{"formula": "AgScBi₂O₇", "sg": "No. 119", "case": "at 2.5 gigapascals", "xc": "PBEsol", "mean atomic volume [Å^3/atom]": 14.7}
{"formula": "Ba₂FeNbO₆", "sg": "No. 123", "xc": "CHGNet 0.3.0 (machine-learned potential)", "remark": "not the ground state", "mean atomic volume [Å^3/atom]": 14.0}
{"formula": "Ba₂HfRuO₆", "sg": "No. 123", "case": "biaxial ε∥ = +1.6%, (001) plane", "xc": "r²SCAN", "remark": "not the ground state", "mean atomic volume [Å^3/atom]": 14.0}
{"formula": "4H-Ag", "sg": "P63/mmc", "xc": "PBEsol", "mean atomic volume [Å^3/atom]": 16.7, "expt.": "volume = 18.04 Å³/atom (diffraction)"}
{"formula": "ordered Ga₀.₅Al₀.₅P", "sg": "No. 115", "case": "ε_[001] = +1.5%, uniaxial", "xc": "PET-MAD-S 1.6 (machine-learned potential)", "mean atomic volume [Å^3/atom]": 20.5}
{"formula": "Ga₃BSb₄", "sg": "No. 160", "xc": "PET-OMat-S (machine-learned potential)", "mean atomic volume [Å^3/atom]": 27.0}
{"formula": "InAlO₃", "sg": "No. 194", "xc": "r²SCAN", "mean atomic volume [Å^3/atom]": 10.9}
{"formula": "AuZn₃", "sg": "No. 221", "xc": "r²SCAN", "mean atomic volume [Å^3/atom]": 14.8, "expt.": "AuZn3 (Pm-3n): volume = 15.43 Å³/atom (diffraction)"}
{"formula": "CaB₂PtO₆", "sg": "No. 148", "case": "biaxial ε∥ = +0.5%, (10-10) plane", "xc": "PBE", "mean atomic volume [Å^3/atom]": 11.0}
{"formula": "YLuP₄C₄", "sg": "No. 83", "xc": "PBEsol", "mean atomic volume [Å^3/atom]": 14.6}
{"formula": "FePtPdNi", "sg": "Pmmm", "xc": "PET-OMat-S (machine-learned potential)", "mean atomic volume [Å^3/atom]": 13.6}
{"formula": "Sn₃S₂Se", "sg": "No. 164", "xc": "PBE", "mean atomic volume [Å^3/atom]": 25.9}
{"formula": "FeCo₂Ni₄Au", "sg": "No. 25", "xc": "PBEsol", "mean atomic volume [Å^3/atom]": 11.3}
{"formula": "Mg₂ScTaO₆", "sg": "No. 123", "xc": "PBEsol", "mean atomic volume [Å^3/atom]": 12.4}
{"formula": "Sc3GaO6", "sg": "R3", "case": "-3% biaxial strain in the (11-20) plane", "xc": "PBEsol", "mean atomic volume [Å^3/atom]": 10.7}
{"formula": "Na₂PtH₆", "sg": "No. 225", "case": "biaxial ε∥ = +1%, (001) plane", "xc": "PET-OMat-S+D3(BJ) (machine-learned potential)", "mean atomic volume [Å^3/atom]": 10.2}
{"formula": "In₄Al₂N₃Sb₃", "sg": "No. 156", "xc": "PBEsol", "mean atomic volume [Å^3/atom]": 22.2}
{"formula": "hexagonal MnFeP", "sg": "No. 189", "xc": "LDA", "mean atomic volume [Å^3/atom]": 10.8}
{"formula": "PtNiSi", "sg": "No. 194", "xc": "SevenNet-l3i5 (machine-learned potential)", "mean atomic volume [Å^3/atom]": 12.8}
{"formula": "NbPF", "sg": "No. 187", "xc": "rev-vdW-DF2", "mean atomic volume [Å^3/atom]": 15.8}
{"formula": "WMo7N8", "sg": "P3m1", "case": "+0.5% biaxial strain in the (0001) plane", "xc": "MACE-MPA-0 (machine-learned potential)", "mean atomic volume [Å^3/atom]": 10.0}
{"formula": "V₂O₅", "sg": "No. 139", "xc": "LDA", "mean atomic volume [Å^3/atom]": 14.9, "expt.": "V2O5 (Pmmn): volume = 12.91 Å³/atom (diffraction)"}
{"formula": "ordered CdSe₀.₅Te₀.₅", "sg": "No. 160", "xc": "PBE", "mean atomic volume [Å^3/atom]": 32.9}
{"formula": "CrSi2", "sg": "P6422", "xc": "PBE", "mean atomic volume [Å^3/atom]": 11.9, "expt.": "volume = 12.02 Å³/atom (diffraction)"}
{"formula": "CrZn₃As₂Cl₂", "sg": "No. 35", "xc": "PBEsol", "mean atomic volume [Å^3/atom]": 19.6}
{"formula": "YAu₂Tl", "sg": "No. 225", "case": "at 1 gigapascals", "xc": "r²SCAN", "mean atomic volume [Å^3/atom]": 21.6}
{"formula": "B1 InN", "xc": "PBE+D3(BJ)", "mean atomic volume [Å^3/atom]": 12.7, "expt.": "InN (P63mc): volume = 15.39 Å³/atom (diffraction)"}
{"formula": "Hf₅Al₂C₃", "sg": "No. 166", "case": "biaxial ε∥ = -1.2%, (0001) plane", "xc": "SevenNet-0 (machine-learned potential)", "mean atomic volume [Å^3/atom]": 15.9}
{"formula": "NbCo₂NiSi₂", "sg": "No. 31", "xc": "PBE", "mean atomic volume [Å^3/atom]": 12.4}
{"formula": "TaWS2Se2", "sg": "P3m1", "case": "-1.5% uniaxial strain along [11-20]", "xc": "PBE+D3(BJ)", "mean atomic volume [Å^3/atom]": 19.1}
{"formula": "Nb₃Mo₃CN₅", "sg": "No. 156", "xc": "PBE", "mean atomic volume [Å^3/atom]": 10.8}
{"formula": "ordered Ba₀.₅Ca₀.₅Ti₀.₅Zr₀.₅O₃", "sg": "No. 216", "xc": "rigid-ion Morse (force field)", "mean atomic volume [Å^3/atom]": 13.2}